{"compound": "ZrNbWPd", "space_group": "Immm", "method": "r2SCAN+D3(BJ)-ATM", "electronic density of states near the Fermi level (within about 0.2 eV) [states/eV per atom]": 0.740}
{"compound": "BeOsGe", "space_group": "I4mm", "method": "N12", "bulk modulus B [GPa]": 233}
{"compound": "tetragonal Y4ScAl5", "space_group": "P4/mmm", "method": "PET-OMat-S (machine-learned potential)", "lowest Γ-point phonon frequency excluding acoustic modes (imaginary reported as negative) [cm⁻¹]": 71.46}
{"compound": "tetragonal Al4AsSb3", "space_group": "P-4m2", "system": "-1% strain applied along the [100] axis", "method": "r²SCAN", "average volume per atom [Å3/atom]": 27.6}
{"compound": "rhombohedral LuGaB2O6", "space_group": "R-3", "method": "HSE06+BSE", "remark": "doubtful", "ground-state direct-exciton binding energy [eV]": 1.592, "photon energy of the first optically allowed exciton resonance [eV]": 5.707, "refractive index at 589 nm including excitonic effects": 1.917}
{"compound": "tetragonal Mg4LaZn3", "space_group": "P4/mmm", "method": "GGA-PBEsol", "remark": "without LO-TO splitting", "highest Γ-point phonon frequency [cm⁻¹]": 263}
{"compound": "TiNbMoSi6", "space_group": "P2", "method": "r2SCAN+SOC", "formation energy [eV/atom]": -0.51}
{"compound": "LaOsSi3", "space_group": "I4mm", "method": "optB86b-vdW", "electronic density of states near the Fermi level (within about 0.2 eV) [states/eV per atom]": 0.377}
{"compound": "hexagonal NbCuB", "space_group": "P-62m", "method": "r²SCAN", "average volume per atom [Å3/atom]": 11.4}
{"compound": "SrZnO2", "space_group": "Pnma", "system": "at 8 GPa", "method": "HSE", "average volume per atom [Å3/atom]": 12.8, "experiment": "SrZnO2 (Pnma) at ambient pressure: volume 13.90 Å³/atom (diffraction)"}
{"compound": "trigonal Sc2HfIr2", "space_group": "P-3m1", "system": "+1.5% strain applied along the [11-20] axis", "method": "PET-MAD-S 1.6 (machine-learned potential)", "lowest Γ-point phonon frequency excluding acoustic modes (imaginary reported as negative) [cm⁻¹]": 114.1}
{"compound": "GaN", "system": "+1% (11-20) biaxial strain", "method": "HSE", "computed E_g^dir [eV]": 3.022, "experiment": "unstrained GaN (hexagonal, P63mc): band gap 3.4 eV"}
{"compound": "monoclinic Ge2STe", "space_group": "Cm", "method": "WC", "computed E_g^dir [eV]": 0.424}
{"compound": "Al2B3N5", "space_group": "R3m", "system": "-1.5% biaxial strain in the (0001) plane", "method": "r²SCAN", "a-axis lattice constant [Å]": 2.746, "lattice parameter c [Å]": 34.34, "crystal density [g/cm3]": 3.475, "mean nearest-neighbor separation [Å]": 1.615, "shortest B–X distance (X in the first shell) [Å]": 1.520, "largest B–ligand distance in the first coordination shell [Å]": 1.673}
{"compound": "trigonal LaSnSbO6", "space_group": "P312", "method": "GGA-PBEsol", "elastic stiffness coefficient c33 [GPa]": 155.8, "elastic stiffness coefficient c44 [GPa]": 58.86, "VRH Poisson's ratio": 0.322, "polycrystalline longitudinal sound velocity [km s⁻¹]": 5.826, "S-wave velocity of the polycrystalline material [km s⁻¹]": 2.988, "θ_D from the mean sound velocity [K]": 411.3}
{"compound": "rhombohedral AlBAsSb", "space_group": "R3m", "system": "external pressure of 4 GPa", "method": "r²SCAN", "computed band gap [eV]": 0.00}
{"compound": "Ba2ZnNAs", "space_group": "P21/m", "method": "PET-OMat-S (machine-learned potential)", "modulus of rigidity (Hill average) [GPa]": 22.77, "Hill Young's modulus E_H [GPa]": 57.85, "VRH Poisson's ratio": 0.270, "polycrystalline longitudinal sound velocity [km s⁻¹]": 3.703, "S-wave velocity of the polycrystalline material [km s⁻¹]": 2.078, "θ_D from the mean sound velocity [K]": 229.5}
{"compound": "tetragonal Pb3SnSeTe3", "space_group": "P4/mmm", "method": "PET-OMat-S (machine-learned potential)", "bulk modulus B [GPa]": 40}
{"compound": "rhombohedral Ca2AuO2Br", "space_group": "R-3m", "method": "HSE", "average volume per atom [Å3/atom]": 20.0}
{"compound": "orthorhombic Si7C", "space_group": "Pmm2", "system": "-1.2% strain applied along the [010] axis", "method": "SCAN", "average volume per atom [Å3/atom]": 17.1}
{"compound": "tetragonal SrLa2S2H4", "space_group": "I4/mmm", "method": "HSE", "formation energy [eV/atom]": -1.37}
{"compound": "tetragonal CdCN2", "space_group": "I-42d", "system": "keeping the ZnCN2 lattice", "method": "HSE", "remark": "doubtful: a control may not isolate what it is meant to, or may not be quite as described", "computed band gap [eV]": 3.72}
{"compound": "orthorhombic ScIn2N3", "space_group": "Imm2", "method": "GGA-PBEsol", "bulk modulus B [GPa]": 140}
{"compound": "trigonal BeZn2SeTe2", "space_group": "P3m1", "method": "PET-OMat-S+D3(BJ) (machine-learned potential)", "bulk modulus B [GPa]": 57}